HSE06 predicts that Cr3CoTe4Br4 [P1] (remark: doubtful: it includes the strain energy of another functional's geometry) has a formation energy of -0.69 eV/atom.
mBEEF predicts that KLiHgF6 [P312] (remark: doubtful: it includes the strain energy of another functional's geometry) has a formation energy of -1.90 eV/atom.
HSE06 predicts that ClO₃ScSr₂ [P4/nmm, No. 129] has a formation energy of -3.17 eV/atom.
HSE06 predicts that palladium indium antimonide (Pd₂InSb) [P2₁/c, No. 14] (remark: doubtful: it includes the strain energy of another functional's geometry) has a formation energy of -0.65 eV/atom.
PBEsol gives rubidium palladium selenide (Rb₂PdSe₂) [Immm, No. 71] a formation energy of -0.89 eV/atom.
r2SCAN predicts that tantalum niobium carbide (Ta₅Nb₂C₇) [R-3m, No. 166] has a formation energy of -0.73 eV/atom.
MACE-MPA-0 (machine-learned potential) gives ordered FeGa₀.₂Al₀.₈ [P4/mmm, No. 123] a formation energy of -0.27 eV/atom.
r2SCAN gives calcium silver zinc fluoride (CaAg₂ZnF₈) [C2/m, No. 12] a formation energy of -2.28 eV/atom.
PET-OMat-S (machine-learned potential) gives NbVB [I4/mmm] a formation energy of -0.54 eV/atom.
MACE-MPA-0 (machine-learned potential) predicts that Ba₂SSe₃Si [P2₁, No. 4] has a formation energy of -1.52 eV/atom.
PBEsol gives C₂Ge₄SiSn [Pm, No. 6] a formation energy of 0.45 eV/atom.
vdW-DF gives the Au-Ag compound AuAg₈ [I4/mmm, No. 139] (remark: doubtful: it includes the strain energy of another functional's geometry) a formation energy of 0.03 eV/atom.
r2SCAN predicts that palladium nickel platinum silicide (Pd₂Ni₃PtSi₄) [Amm2, No. 38] has a formation energy of -0.49 eV/atom.
r2SCAN gives yttrium bismuth oxide (YBiO₃) [R3c, No. 161] a formation energy of -2.59 eV/atom.
r2SCAN+rVV10 predicts that YNi2CuGa4 [R-3m] has a formation energy of -0.43 eV/atom.
HSE06 predicts that orthorhombic copper zinc germanium sulfide has a formation energy of -0.57 eV/atom.
r2SCAN+D3(BJ) gives tantalum molybdenum selenide (TaMo₃Se₈) [Pm, No. 6] a formation energy of -0.79 eV/atom.
r2SCAN gives the Ca-Mg-Pt-Al compound CaMgPt₂Al₂ [P-3m1, No. 164] a formation energy of -0.96 eV/atom.
HSE06 gives Pb2CdSeTe2 [P3m1] a formation energy of -0.48 eV/atom.
r2SCAN+SOC gives titanium copper selenide (Ti₆CuSe₂) [P-62m, No. 189] a formation energy of -0.64 eV/atom.
r2SCAN+rVV10 predicts that lithium tantalum niobium oxide (LiTaNb₂O₈) [P-1, No. 2] has a formation energy of -2.96 eV/atom.
r2SCAN gives Al₅GaP₃Sb₃ [Pmm2, No. 25] a formation energy of -0.43 eV/atom.
PBEsol predicts that the Pd-Cu compound Pd₃Cu₄ [R-3, No. 148] has a formation energy of -0.11 eV/atom.
SevenNet-l3i5 (machine-learned potential) gives the Nb-Ru compound Nb₆Ru₇ [R-3m, No. 166] a formation energy of -0.15 eV/atom.
PBEsol gives Cd₃Cs₂MgNa₂Sb₄ [Cm, No. 8] a formation energy of -0.39 eV/atom.
vdW-DF predicts that KTO (KTaO₃) [C2/c, No. 15] (remark: doubtful: it includes the strain energy of another functional's geometry) has a formation energy of -2.81 eV/atom. In experiments on KTaO3 (perovskite, Pm-3m), the formation enthalpy is -1408 kJ/mol (powder, calorimetry).
PBEsol predicts that Sc2RuNi [P4/mmm] has a formation energy of -0.56 eV/atom.
PET-OMat-S (machine-learned potential) gives GeSY [P4/nmm, No. 129] a formation energy of -1.36 eV/atom.
HSE06 predicts that Au₂BaGeTe₄ [I222, No. 23] has a formation energy of -0.62 eV/atom.
r2SCAN predicts that Fe₆Ge₂P [P-62m, No. 189] has a formation energy of -0.11 eV/atom.
LDA gives the Ti-Ta-Mo compound Ti₂TaMo₂ [R-3m, No. 166] a formation energy of -0.16 eV/atom.
r2SCAN gives the Ir-Rh-Al compound IrRhAl₂ [Fm-3m, No. 225] a formation energy of -1.11 eV/atom.